Computed values

Crystal; Symmetry; Functional; Result; expt.
Ba₂SiO₄; P2₁/m; PBE; volume 18.6 Å³/atom; Ba2SiO4 (Pnma): volume = 15.84 Å³/atom (diffraction)
TlSrTaO₄; Cmcm; HSE06; magnetic moment 0.00 μB/atom; -
RbScS2; R-3m; G₀W₀@r2SCAN, before the exciton; computed band gap by G0W0, before the exciton 3.47 eV; -
Al₃SiO₆F; R3m; r2SCAN; formation energy -3.10 eV/atom; -